Calculated properties

| crystal | symmetry | case | experimental value | method | remark | result |
|---|---|---|---|---|---|---|
| HgMn3Se3Te | P3m1 | - | - | DFT-PBEsol | not the ground state | stiffness matrix element C44 11.36 GPa; largest local magnetic moment (spin contribution) 4.397 Bohr magnetons; ν (Hill average) 0.383; polycrystalline P-wave velocity 3.327 km/s; transverse acoustic velocity vT in polycrystalline form 1.447 km/s; θD from elastic constants 162.6 K |
| BaFeAsO6 | P312 | on the lattice of BaRuAsO6 | - | DFT-r2SCAN | - | largest local magnetic moment (spin contribution) 2.538 Bohr magnetons |
| AuGeAs | R3m | - | - | DFT-PBEsol | - | average volume per atom 23.8 Å3/atom |
| RhCuAl6 | P4/mmm | - | - | MACE-MPA-0 (machine-learned potential) | - | lowest zone-center optical phonon frequency (negative if imaginary) 67.98 cm^-1 |
| Pd3NiZn2 | P4/mmm | - | - | SevenNet-l3i5 (machine-learned potential) | - | maximum zone-centre vibrational frequency of the computational cell 196.9 cm^-1 |
| Sc4Al3 | P6/mmm | - | - | DFT-PBEsol | - | K0 76 GPa |
| SrSc2HfO6 | R3 | - | - | DFT-r2SCAN | doubtful | me* 1.93 mₑ |
| W3TiRh2 | Fmm2 | - | - | DFT-HSE06 | - | average volume per atom 15.5 Å3/atom |
| Sr2CaSbBr2Cl | P4/mmm | - | - | DFT-r2SCAN | - | average volume per atom 35.4 Å3/atom |
| Na2ZnSnSTe3 | Cm | on the lattice of Ag2ZnSnSTe3 | - | AM05 | - | calculated band gap 0.41 eV |
| TiMoN | P4/nmm | - | - | rVV10 | - | average volume per atom 12.2 Å3/atom |
| RbLiWO4 | I-4 | -2.4% uniaxial strain along [001] | - | mBJ | - | calculated minimum direct band gap 6.597 eV |
| HfO2 | P42/nmc | - | HfO2 (P21/c): volume 11.53 Å³/atom (diffraction) | DFT-HSE06 | - | average volume per atom 10.9 Å3/atom |
| ZrNbSe4 | P2/m | - | - | PBEsol+DMFT | - | calculated band gap 0.00 eV |
| Pb4CdSTe4 | R-3m | +1% uniaxial strain along [1-100] | - | DFT-r2SCAN | - | calculated minimum direct band gap 0.981 eV |
| KLi4CuO2Se | P4/mmm | - | - | RS-DDH | - | calculated band gap 3.50 eV |
| In2NAs | P3m1 | +3% biaxial strain in the (10-10) plane, other dimensions held | - | DFT-PBEsol | - | room-temperature resistivity 57.5 micro-ohm cm |
| Au3SF2 | Immm | +0.8% uniaxial strain along [100] | - | rVV10 | - | average DOS within approximately ±0.2 eV of the Fermi level 0.274 states/eV per atom; strain energy 0.185 meV/atom; stress along the uniaxial loading direction (positive for tension) 0.459 GPa |
| HfZrIr4Ga2 | Cmmm | - | - | OFR2 | - | formation energy per atom -0.83 eV/atom |
| ZrSnO4 | Cmmm | at 4 GPa | - | DFT-HSE06 | without LO-TO splitting | highest optical phonon frequency at Γ 797 cm^-1 |
| NbRhSb | F-43m | - | - | PET-OMat-S (machine-learned potential) | - | average volume per atom 20.1 Å3/atom |
| Cd4ZnSe2Te3 | Imm2 | - | - | BEEF-vdW | - | average volume per atom 33.2 Å3/atom |
| In3BAsSb3 | Pm | - | - | MACE-MPA-0 (machine-learned potential) | - | θD from elastic constants 175.1 K |
| NbFeNiSi2 | I-4m2 | - | - | DFT-r2SCAN | - | formation energy per atom -0.40 eV/atom |